Calculated properties

compound  symmetry  case  method  remark  result  experimental value
rhombohedral InAl2B2N5  R3m  -  LDA  -  hole effective mass mh* harmonically averaged over directions 0.693 m₀  -
SnBi2Te4  -  sheet  HSE06@PBE  -  calculated minimum vertical band gap 1.141 eV  -
cubic Cr3Si  Pm-3n  -  LDA  -  volume per atom 10.8 Å^3/atom  volume 11.81 Å³/atom (diffraction)
Ta2MoC3  P-3m1  -  RPBE  doubtful: it includes the strain energy of another functional's geometry  formation energy per atom -0.40 eV/atom  -